CaIr2O6 (P-31m) | HSE06 | computed band gap: 1.46 eV
hexagonal Ge₂Sb₂Te₅ (P3̄m1) | HSE06+D3 | computed band gap: 0.00 eV [experiment: optical gap 0.5 eV (hexagonal)]
scheelite-type WCaO₄ | an optimally tuned hybrid with spin-orbit coupling | computed band gap: 6.57 eV
SnIn₂O₅ (Pnnm) | HSE06 | computed band gap: 2.62 eV
BaGe₇P₁₂ (R3̄) | HSE06 | computed band gap: 0.98 eV [experiment: band gap 1.6 eV (powder, diffuse reflectance)]
shannonite (Pb₂O₄C) | HSE06 | computed band gap: 4.47 eV
Bi6TeO12 (R-3) | r²SCANh | computed band gap: 3.75 eV
Ag₂SrGeSe₄ (I4̄) | HSE06 | computed band gap: 1.61 eV
Ga₂₄Zn₂₄AsO₂₄N₂₃ (Cm) | HSE06 | computed band gap: 1.20 eV
Al₆Ge₅ (R3̄c) | DD-r²SCANH with spin-orbit coupling | computed band gap: 0.75 eV
ZnCu₂Sr₂O₂S₂ (I4/mmm) | HSE06 | computed band gap: 2.27 eV [experiment: band gap 2.7 eV]
Zn₄TeSe₃ (R3m) | an optimally tuned hybrid with spin-orbit coupling | computed band gap: 1.74 eV
TaMg₃₂Bi₁₅O₇₂ (P3) | r2SCAN | computed band gap: 1.93 eV
Sn3GeO5 (P21), start: r²SCAN | GW (G₀W₀@r²SCAN) | computed band gap: 2.91 eV
ZrRb₂Te₃ (P2₁/c) | HSE06 | computed band gap: 0.80 eV
beta-GaSe (P63/mmc) | HSE06 | computed band gap: 1.88 eV [experiment: band gap 2.0 eV]
Ba5Ga4Se10 (Fmm2) | HSE06 | computed band gap: 2.84 eV
chalcopyrite AgAlS2 (I-42d) | HSE06+D3 | computed band gap: 3.29 eV [experiment: band gap 3.19 eV (the energy of the direct band-edge exciton, at 300 K, by thermoreflectance spectroscopy, on a single crystal)]
SnSb₂Te₄ (R3̄m) | HSE06 | computed band gap: 0.25 eV
MgTa2O6 (Pbcn) | DD-r²SCANH with spin-orbit coupling | computed band gap: 6.78 eV [experiment: MgTa2O6 (P42/mnm): band gap 4.28 eV (absorption edge in optical transmission)]
Co5Fe3(PO4)6 (P-1) | r²SCAN+U | computed band gap: 1.72 eV
Al₈CuY₂ (P4/mmm) | r2SCAN | computed band gap: 0.00 eV
cubic CdS (F4̄3m) | r2SCAN | computed band gap: 1.53 eV [experiment: band gap 2.42 eV (sphalerite, 298 K)]
ScSbS3 (P21/m) | HSE06 | computed band gap: 1.34 eV
wurtz-stannite CdAg₂SiS₄ | HSE06 | computed band gap: 2.21 eV [experiment: band gap 2.56 eV (powder, diffuse reflectance)]
WSiO5 (C2/c) | HSE06 | computed band gap: 3.86 eV
NbVO5 (Pnma) | G0W0 with spin-orbit coupling | computed band gap: 3.50 eV
UCsO₃F (P2₁/m) | r2SCAN | computed band gap: 2.34 eV
spinel ZnIn2O4 (Fd-3m) | evGW0 | computed band gap: 3.50 eV
Al₄InSb₅ (Imm2) | HSEsol | computed band gap: 1.55 eV
Tl₂GeTe₅ (P4/mbm) | HSE06 | computed band gap: 0.19 eV [experiment: band gap 0.17 eV (Seebeck curve shape)]
Rb₃S₂H (P2₁/c) | HSE06 | computed band gap: 2.66 eV